Calculated properties

Task: estimate the HSE06+D3 result for wurtzite ZnS in P63mc.
Answer: theoretical E_gap 3.5 eV
In experiments on ZnS (P63mc), the band gap is 3.87 eV.

Q: What does HSEsol give for NaB3O5 in P2_1/c, No. 14?
A: The length of lattice vector a is 8.953 Å, the b lattice parameter is 11.018 Å, the lattice constant c is 12.024 Å and the angle between the a and c axes is 90.59 deg.

Q: What does optB88-vdW give for CeTe3 in Cmcm?
A: The P-wave velocity is 3.14 km s⁻¹, the shear sound velocity is 1.76 km s⁻¹ and the Debye temp. is 173 K.

Task: estimate the PBE0 result for Ge (single point on the r2SCAN geometry).
Answer: theoretical minimum direct band gap 1.32 eV